{"formula": "SnGeTe2", "sg": "P4/mmm", "xc": "MACE-MPA-0 (machine-learned potential)", "volume [A^3/atom]": 29.9}
{"formula": "kagome Sn6Mn6Lu", "lab value": "ordered moment = 2.15 μB (for Mn, 2 K, neutron diffraction)", "xc": "LDA", "density of electronic states g(E) within roughly 0.4 eV on either side of the Fermi level [states/eV per atom]": 0.655, "spin polarization around the Fermi energy [%]": 1.19, "largest on-site spin moment [μB]": 2.030}